Computed values

Q: What does r2SCAN meta-GGA give for rhombohedral CoRuSi₄ in R-3m, no. 166 (at p = 15 GPa)?
A: The volume is 13 Å³ per atom.

Q: What does r2SCAN meta-GGA give for tetragonal HgBe₄Te₅ in I-4m2, no. 119?
A: The volume is 25 Å³ per atom.

Q: What does rVV10 give for dry ice (carbon dioxide) (at p = 4 GPa)?
A: The volume is 12 Å³ per atom.
As measured, CO2 (Pa-3) at ambient pressure has a volume of 14.82 Å³/atom (150 K, diffraction).

Task: estimate the GGA-PBEsol result for hexagonal Zn₃Ga₂NiLu₃ in P-62m, no. 189.
Answer: volume 18 Å³ per atom

Task: estimate the DFT-LDA result for tetragonal Pb₄SbAsBr₂ in I-4m2, no. 119.
Answer: volume 31 Å³ per atom

Task: estimate the GGA-PBEsol result for rhombohedral ordered Y₂AgIn₀.₅Ga₀.₅ in R-3m, no. 166.
Answer: volume 24 Å³ per atom

Q: What does MACE-MPA-0 (machine-learned potential) give for orthorhombic SiO₂ (silica) in Ama2, no. 40 (at p = 4 GPa)?
A: The volume is 14 Å³ per atom.
Experiment gives SiO2 (P3121) at ambient pressure a volume of 12.62 Å³/atom (diffraction).

Task: estimate the rVV10 result for triclinic C₁₁H₈BrN₃O in P-1, no. 2 (at p = 3 GPa).
Answer: volume 9 Å³ per atom
Measurements on C11H8BrN3O (P-1) at ambient pressure find a volume of 10.80 Å³/atom (173 K, diffraction).

Task: estimate the optB88-vdW result for monoclinic ordered Sc₀.₇₅Al₀.₂₅N in C2/m, no. 12.
Answer: volume 11 Å³ per atom

Task: estimate the PET-OMat-S+D3(BJ) (machine-learned potential) result for rhombohedral Pt₂TiS₆ in R-3, no. 148.
Answer: volume 18 Å³ per atom

Q: What does MS2 give for orthorhombic ordered Mg₀.₅Hg₀.₅Te in Fdd2, no. 43?
A: The volume is 34 Å³ per atom.

Task: estimate the GGA-PBEsol result for CeMn3B2 in P6/mmm.
Answer: volume 11 Å³ per atom

Q: What does BEEF-vdW give for Al2MoC2 in P-6m2?
A: The volume is 12 Å³ per atom.

Task: estimate the GGA-PBEsol result for orthorhombic Fe₁₄MnSi in Cmmm, no. 65.
Answer: volume 11 Å³ per atom

Q: What does r2SCAN meta-GGA give for trigonal Ge₄SiC in P3m1, no. 156 (under biaxial strain of -2% in the (0001) plane)?
A: The volume is 18 Å³ per atom.

Q: What does GGA-PBEsol give for tetragonal ordered AlP₀.₂Sb₀.₈ in I-4, no. 82?
A: The volume is 27 Å³ per atom.

Q: What does r2SCAN meta-GGA give for rhombohedral TiBaP₂ in R-3m, no. 166?
A: The volume is 23 Å³ per atom.

Task: estimate the r2SCAN meta-GGA result for orthorhombic BiCa₂I in Imma, no. 74.
Answer: volume 35 Å³ per atom

Q: What does DFT-LDA give for B1 cadmium oxide (-3% uniaxial strain parallel to [001])?
A: The volume is 12 Å³ per atom.
Experiment gives unstrained CdO (Fm-3m) a volume of 12.94 Å³/atom (diffraction).

Q: What does HSE06 hybrid DFT give for orthorhombic Pd₆Sc₃Lu₂Y in Immm, no. 71 (+0.5% uniaxial strain parallel to [001])?
A: The volume is 19 Å³ per atom.

Q: What does HSE06 hybrid DFT give for hexagonal CrN₂ (chromium dinitride) in P-6m2, no. 187?
A: The volume is 8 Å³ per atom.

Q: What does HISS give for orthorhombic WAs in Cmcm, no. 63?
A: The volume is 15 Å³ per atom.

Task: estimate the MACE-MPA-0 (machine-learned potential) result for rhombohedral Zn₁₇Y₂ in R-3m, no. 166 (under biaxial strain of -1.2% in the (0001) plane).
Answer: volume 16 Å³ per atom
Measurements on unstrained Zn17Y2 (R-3m) find a volume of 16.07 Å³/atom (diffraction).

Task: estimate the HSE06 hybrid DFT result for orthorhombic BiYO₂Se in Cmcm, no. 63 (under biaxial strain of +2.4% in the (100) plane).
Answer: volume 18 Å³ per atom